Computed values

At the HSE12s level, Hf2CoAl4 (space group Cm) shows a volume of 16.6 Å^3/atom.

According to PBEsol, KLaTi2O6 (space group C2/m) has a volume of 16.7 Å^3/atom.

According to r²SCAN, Y5C (space group R-3m) ([1-100] axis strained uniaxially by -1.2%) has a volume of 28.2 Å^3/atom.

According to r²SCAN, Mg3VNi4 (space group R-3m) (-1.6% uniaxial strain along [11-20]) has a volume of 13.1 Å^3/atom.

At the PBEsol level, Zr3CoBi (space group P21/m) shows a volume of 20.6 Å^3/atom.

At the LDA level, carbon diselenide (space group P42/mnm) (under 3 GPa) shows a volume of 21.8 Å^3/atom.

At the LDA level, GeBi2Sb2S7 (space group P3m1) shows a volume of 22.7 Å^3/atom.

At the r²SCAN level, Zr6In2N (space group P4/mmm) (-0.5% uniaxial strain along [110]) shows a volume of 20.1 Å^3/atom.

According to r²SCAN, CsInI3 (space group R-3) has a volume of 45.7 Å^3/atom.

Experiment gives unstrained C14H18Au2Cl4N2 (C2/m) a volume of 11.88 Å³/atom (298 K, diffraction). At the PET-OMat-S+D3(BJ) (machine-learned potential) level, C14H18Au2Cl4N2 (space group C2/m) (-0.75% (001) biaxial strain) shows a volume of 11.0 Å^3/atom.

According to LDA, GaBPAs (space group R3m) has a volume of 16.6 Å^3/atom.

According to r²SCAN, Pb4PtSe2Te3 (space group I4mm) has a volume of 29.8 Å^3/atom.

According to SevenNet-l3i5+D3(BJ) (machine-learned potential), Ca2Cu2ZnO2S2 (space group I4/mmm) (+1.5% (100) biaxial strain) has a volume of 14.4 Å^3/atom.

At the PBEsol level, Zr2N2Te (space group Immm) (+2% (001) biaxial strain) shows a volume of 19.7 Å^3/atom.

As measured, MoN (P63mc) at ambient pressure has a volume of 10.01 Å³/atom (diffraction). According to r²SCAN, delta3-molybdenum mononitride (under 5 GPa) has a volume of 9.9 Å^3/atom.

At the OFR2 level, V7Ag (space group I4/mmm) shows a volume of 13.5 Å^3/atom.

According to LDA, WTiIr2O8 (space group Cmm2) (+1% (100) biaxial strain) has a volume of 10.7 Å^3/atom.

According to PET-MAD-S 1.6 (machine-learned potential), Sc4ZrS (space group C2/c) (under 2 GPa) has a volume of 22.6 Å^3/atom.

According to WC, Ca3Y (space group Cmmm) (under 6 GPa) has a volume of 30.1 Å^3/atom.

According to r²SCAN, Nb2CN (space group P-3m1) (+0.75% biaxial strain in the (10-10) plane) has a volume of 11.0 Å^3/atom.

At the r²SCAN level, TaNbIr6 (space group P-6m2) (+1.5% biaxial strain in the (0001) plane) shows a volume of 15.2 Å^3/atom.

In the lab, YSb (Fm-3m) shows a volume of 29.28 Å³/atom (diffraction). According to PET-OMat-S (machine-learned potential), CsCl-type yttrium antimonide has a volume of 27.5 Å^3/atom.

According to PBEsol, NiCuAl4 (space group P3m1) (-3% (10-10) biaxial strain) has a volume of 13.5 Å^3/atom.

According to EAM (force field), Pd4Cu5 (space group I4/mmm) has a volume of 13.3 Å^3/atom.